Computed values

With DFT (PBEsol), we obtain for Ta4VW (Pmmm) (2 + 2 superlattice) a mean atomic volume of 16.6 Å³/atom.
Calculations on TiMoCN (P-3m1) with PET-OMat-S (machine-learned potential) yield a formation energy from the elements of -0.57 eV atom⁻¹.
Calculations on ScTiRuCo (P4mm) with SevenNet-l3i5 (machine-learned potential) yield an elastic stiffness constant C44 of 35.78 GPa, a highest phonon frequency at q = 0 for the cell used in the calculation of 338.9 cm^-1, a VRH Poisson's ratio of 0.384, a longitudinal sound velocity vl (polycrystalline) of 6.029 km/s, a transverse elastic wave velocity in the polycrystal of 2.613 km/s and a Debye temperature from elastic wave velocities of 357.4 K.
With DFT (PBEsol), we obtain for LiAuS (Cmcm) a formation energy from the elements of -0.64 eV atom⁻¹.
Calculations on TiZrSSe3 (Pm) with rev-vdW-DF2 yield a mean atomic volume of 22.7 Å³/atom.
Calculations on Ag2SnAsSe4 (P1) with DFT (PBEsol) yield a mean atomic volume of 21.7 Å³/atom.
With rVV10, we obtain for MnCoSi (Pnma) an average DOS within approximately ±0.4 eV of the Fermi level of 0.786 states/eV per atom, a near-EF spin polarization of -12.65 % and a max. atomic spin moment ms of 2.609 μB. In the lab, it shows an ordered moment of 2.6 μB (for Mn, at 4.2 K, by neutron diffraction).
With PET-OMat-S (machine-learned potential), we obtain for MnCu2Ag2ZnAl2 (P4mm) (1 + 1 superlattice) a mean atomic volume of 14.7 Å³/atom.
Calculations on Sc4Ag2MgCu (Amm2) (1 + 1 superlattice) with DFT (PBEsol) yield a formation energy from the elements of -0.21 eV atom⁻¹.
Calculations on BaScN3 (Pm-3m) with DFT-LDA yield an average DOS within approximately ±0.4 eV of the Fermi level of 1.082 states/eV per atom.
Calculations on fluorite-type PtIn2 with MS0 (remark: doubtful: it includes the strain energy of another functional's geometry) yield a formation energy from the elements of -0.56 eV atom⁻¹.
Calculations on CuAuNiSn2 (P3m1) with LAK (remark: doubtful: it includes the strain energy of another functional's geometry) yield a formation energy from the elements of 0.08 eV atom⁻¹.
Calculations on W6SnPb (F4132) (2 + 2 superlattice) with r2SCAN meta-GGA yield a density of 17.40 g cm⁻³, a mean nearest-neighbour distance of 2.650 Å, a cell parameter a of 10.29 Å, an average distance between Sn and its 12 nearest neighbours of 2.854 Å and an average distance between Pb and its 12 nearest neighbours of 2.901 Å.
Calculations on zinc-blende GaN (F-43m) with PET-MAD-S 1.6 (machine-learned potential) yield a modulus of rigidity (Hill average) of 110.2 GPa, a VRH-averaged elastic modulus E of 276.9 GPa, an elastic stiffness constant C11 of 273.8 GPa, an elastic stiffness constant C12 of 147.2 GPa, an elastic stiffness constant C44 of 159.8 GPa and a VRH Poisson's ratio of 0.256. As measured, GaN (F-43m) has a C11 of 285 GPa (4.7 K, picosecond acoustics). As measured, GaN (F-43m) has a Young's modulus of 293 GPa (film, Berkovich nanoindentation), a C12 of 149 GPa (film, 515 nm, 295 K, surface Brillouin scattering) and a C44 of 157.7 GPa (film, 515 nm, 295 K, surface Brillouin scattering). As measured, GaN (P63mc) has a shear modulus of 123 GPa (isotropic average of measured elastic constants) and a Poisson's ratio of 0.18 (single crystal, 298 K).
With optPBE-vdW, we obtain for SrAuP (I-4m2) an average DOS within approximately ±0.4 eV of the Fermi level of 0.229 states/eV per atom.
Calculations on PdCu4Au2 (P-4m2) with r2SCAN meta-GGA yield a formation energy from the elements of 0.01 eV atom⁻¹.
With RPA@r2SCAN, we obtain for Sc2NiPd (P4/mmm) (1 + 1 superlattice) (remark: doubtful: it includes the strain energy of another functional's geometry) a formation energy from the elements of -0.69 eV atom⁻¹.
Calculations on SnS (P21/m) with r2SCAN+rVV10 yield a conduction-band effective mass of 0.21 m₀. Experiment gives SnS (Pnma) an electron mass of 0.45 m_e (density-of-states, approximate).
With DFT (PBEsol), we obtain for AuIn2Sn2Sb (P2/m) (1 + 1 superlattice) an average DOS within approximately ±0.4 eV of the Fermi level of 0.411 states/eV per atom.
Calculations on Cr3Si-type Nb3Sb with vdW-DF-cx yield an average DOS within approximately ±0.4 eV of the Fermi level of 0.780 states/eV per atom.
With HSE06 hybrid DFT, we obtain for chalcopyrite MgSiSb2 a mean atomic volume of 30.1 Å³/atom.
With PET-OMAD-S (machine-learned potential), we obtain for Y3Ru2Zn (P4/mmm) a formation energy from the elements of -0.34 eV atom⁻¹.
Calculations on PdPtIn3Ga (Pma2) (2 + 2 superlattice) with PET-MAD-S 1.6 (machine-learned potential) yield a modulus of rigidity (Hill average) of 18.24 GPa, a VRH-averaged elastic modulus E of 51.27 GPa, a VRH Poisson's ratio of 0.406, a longitudinal sound velocity vl (polycrystalline) of 3.481 km/s, a transverse elastic wave velocity in the polycrystal of 1.388 km/s and a Debye temperature from elastic wave velocities of 169.9 K.
With MS1, we obtain for LaZnGa2Ge (I4mm) (remark: doubtful: it includes the strain energy of another functional's geometry) a formation energy from the elements of -0.51 eV atom⁻¹.